Simulation summary

Formula & Space group & System & Functional & Remark & Result & experiment \\
\hline
CGePb$_2$ & P$\bar{4}$m2, no. 115 & - & PET-OMAD-S (machine-learned potential) & - & lowest optical-branch frequency at the BZ center (negative for an imaginary mode) 20.91 cm⁻¹ & - \\
CoFe$_6$Mn & P4/mmm, no. 123 & under biaxial strain of -1.5% in the (001) plane & TPSS & - & calculated energy band gap 0.00 eV & - \\
TaWMoP3 & P3m1 & +3% uniaxial strain along [0001] & LDA & doubtful: the k-mesh, or the interpolation on it, may be too coarse & density of states N(E) averaged over approximately E$_F$ ± 0.2 eV 0.432 states/eV per atom & - \\
B2 AlCo & Pm-3m & - & PBEsol & without LO-TO splitting & highest-frequency Γ mode without LO–TO splitting 341 cm⁻¹ & - \\
Ga2BP3 & P3m1 & - & WC & - & electron effective mass m* 0.38 m_0 & - \\
GaInSb$_3$Sc & I4mm, no. 107 & - & MACE-MPA-0 (machine-learned potential) & without LO-TO splitting & highest-frequency Γ mode without LO–TO splitting 217 cm⁻¹ & - \\
K2Fe2Sn2O7 & P-1 & - & PBE+U & - & volume per atom 19.1 Å³ per atom & - \\
Sn & P63/mmc & - & LDA & - & bulk modulus B$_0$ 46 GPa & Sn (tetragonal, I41/amd): bulk modulus = 55.4 GPa (298 K) \\
B2 AlRh & - & - & PBE & - & E$_{form}$ -1.08 eV atom⁻¹ & formation enthalpy = -1.102 eV/atom (powder, direct synthesis calorimetry) \\
ThCr2Si2-type As$_2$BaNi$_2$ & - & at a pressure of 1.5 GPa & MACE-MPA-0 (machine-learned potential) & - & volume per atom 19.7 Å³ per atom & - \\
Li$_3$O$_4$V & Pmn2$_1$, no. 31 & at a pressure of 12 GPa & PET-MAD-S 1.6 (machine-learned potential) & - & volume per atom 8.9 Å³ per atom & Li3O4V (Pmn21) at ambient pressure: volume = 10.65 Å³/atom (diffraction) \\
HfO$_6$Pb$_2$Ti & P4/mmm, no. 123 & - & LAK & - & volume per atom 13.4 Å³ per atom & - \\